First-principles data

[PBEsol] tistarite (O3Ti2): atomic volume = 10.2 A^3/atom [observed: volume 10.44 Å³/atom (diffraction)]
[PBE] Al2AsGaSb2 (space group Imm2, orthorhombic), P = 6 GPa: atomic volume = 25.6 A^3/atom
[PBEsol] HgY (space group Pm-3m, cubic): atomic volume = 24.6 A^3/atom [observed: volume 24.96 Å³/atom (diffraction)]
[MACE-MPA-0 (machine-learned potential)] Ca3O9Sn2Zr (space group Cmmm, orthorhombic): atomic volume = 13.8 A^3/atom
[PBE+U] CrGe3O9Rb2 (space group R3, rhombohedral): atomic volume = 16.6 A^3/atom
[PBE+rVV10L] Ga (space group Cmce), +2.4% biaxial strain in the (100) plane: atomic volume = 20.3 A^3/atom [observed: unstrained Ga (Cmce): volume 19.47 Å³/atom (diffraction)]
[PBEsol] Ag2Mg (space group Cmcm, orthorhombic), P = 12 GPa: atomic volume = 15.5 A^3/atom
[PET-OMat-S (machine-learned potential)] N4NbTaV2 (space group Pmm2, orthorhombic), +1% (001) biaxial strain: atomic volume = 10.0 A^3/atom
[vdW-DF] SSeSn2 (space group Pmn21, orthorhombic): atomic volume = 30.4 A^3/atom
[PET-MAD-S 1.6+D3(BJ) (machine-learned potential)] O5TiW (space group I4mm, tetragonal): atomic volume = 17.1 A^3/atom
[PBE] AlN5Sc4 (space group R-3m, rhombohedral), +3% (0001) biaxial strain: atomic volume = 11.4 A^3/atom
[SevenNet-0 (machine-learned potential)] InGaSe3 (space group P63/mmc): atomic volume = 25.8 A^3/atom